We ran AM05 on Au2B2S2TeSe [C2] (remark: doubtful: it includes the strain energy of another functional's geometry) and found that its formation energy is 0.03 eV per atom. When Ge2Si [I4/mmm] is calculated with HSEsol, the near-Fermi-level density of states (DOS, window half-width ≈ 0.2 eV) is 0.363 states/eV per atom and the mean Fermi speed is 13.80 10⁵ m/s. We ran HSE on Sr2RhAl [R3m] (remark: without LO-TO splitting) and found that its ω_max(Γ) is 314 cm⁻¹. In the lab, Ba2YNbO6 (Fm-3m) shows a band gap of 3.8 eV (powder, diffuse reflectance). When cubic double perovskite Ba2YNbO6 is calculated with GW (G0W0 from PBE), the theoretical E_g (direct) is 4.487 eV. When Fe3SnSe2 [P63/mmc] is calculated with rVV10, the formation energy is 0.06 eV per atom. When Mg2Zn5S4Se3 [R3m] is calculated with r²SCAN, the effective mass of electrons is 0.19 mₑ. We ran LDA on Fe2PtNi5 [Cmmm] (ε_biax = +1.5% in the (001) plane) and found that its net spin moment is 1.15 μB per atom. When PbCd2ZnSe4 [P1] (P1 order with 58% unlike pairs) is calculated with LDA, the directionally averaged hole effective mass (harmonic mean) is 0.700 mₑ. As measured, unstrained NaLiZnS2 (alloy, P-3m1) has a band gap of 3.41 eV (UV-Vis transmission). When NaLiZnS2 [P3m1] (using the NaLiZnSe2 cell parameters) is calculated with TPSSh, the theoretical E_g (direct) is 2.428 eV. We ran MACE-MPA-0 (machine-learned potential) on RuRh2Ga3 [P4/mmm] and found that its bulk modulus K is 190 GPa. When Ru3CuAl6 [P3m1] is calculated with MACE-MPA-0 (machine-learned potential), the Hill shear modulus is 62.82 GPa, the VRH Young's modulus is 162.7 GPa, the C11 is 218.6 GPa, the C12 is 97.86 GPa, the C13 is 74.36 GPa and the C33 is 262.2 GPa. When 2H-ScCuO2 (+1.5% axial strain along [0001] at fixed cross-section) is calculated with r²SCAN, the energy difference ΔE with respect to the unstrained lattice is 3.225 meV atom⁻¹ and the σ (uniaxial, tension positive) is 5.691 GPa. We ran HSE on AlB2-type NbB2 [P6/mmm] (ε_biax = +3.6% in the (10-10) plane) and found that its cell volume per atom is 9.6 Å3/atom. When NaS [Cmce] (+2.25% shear strain between [100] and [010]) is calculated with PBE0, the theoretical E_g (direct) is 3.823 eV. When LiCuBi2O2S2 [P-4m2] is calculated with MACE-MPA-0+D3(BJ) (machine-learned potential), the bulk modulus K is 77 GPa. When CS2 [Cmce] is calculated with rVV10, the cell volume per atom is 24.6 Å3/atom.